Computed values

At the PBEsol level, AgTaO3 [R-3c] (remark: doubtful) shows a static dielectric constant κ of 249.7. In the lab, it shows a static permittivity of 150 (powder, dielectric measurement at 1 MHz).

According to LDA, Mg2Zn3O5 (magnesium zinc oxide) [#166] (at a pressure of 6 GPa) has a cell volume per atom of 9.0 Å³/atom.